Simulation summary

compound  symmetry  method  result  measured
(ClO2F)4(Cl2)  P-1  HSE  calculated lowest direct bandgap 3.87 eV  -
Br5 F2 Fe3  C2/m, no. 12  r2SCAN+U+rVV10  calculated lowest direct bandgap 1.22 eV  -
Bi1 Cu1 O1 S1  P4/nmm, no. 129  HSE  calculated lowest direct bandgap 1.63 eV  band gap 1.1 eV (tetragonal ZrCuSiAs type, powder, 300 K, UV-Vis diffuse reflectance)
As2 S2 Se1  Cmc2₁, no. 36  HSE  calculated lowest direct bandgap 2.51 eV  -
Cl6 Cs2 Cu1 In1  R3̄m, no. 166  HSE  calculated lowest direct bandgap 1.85 eV  -
Hg2 In1 Li1 Te4  I4̄2m, no. 121  HSE  calculated lowest direct bandgap 1.20 eV  -
Ba2 H5 O10 P3  P1, no. 1  HSE  calculated lowest direct bandgap 7.48 eV  -
F1 Mn1 O3 Ta1  Pmn2₁, no. 31  r2SCAN+U  calculated lowest direct bandgap 2.30 eV  -
YCu3Se3  R-3  r²SCAN  calculated lowest direct bandgap 1.39 eV  YCu3Se3 (trigonal, P-3): band gap 0.88 eV (thermal gap from conductivity)
Ba2LaBiO6  R-3  r2SCANh  calculated lowest direct bandgap 3.78 eV; mass density 7.05 g/cc; E_hull (compound itself excluded from the hull) -65 meV/atom  Ba2LaBiO6 (monoclinic double perovskite, C2/m): optical gap 1.77 eV (powder, diffuse reflectance)
Ba1 Cs2 O4  I4̄2d, no. 122  HSE  calculated lowest direct bandgap 4.21 eV  -
HgIr2O4  Fd-3m  HSE  calculated lowest direct bandgap 1.21 eV  -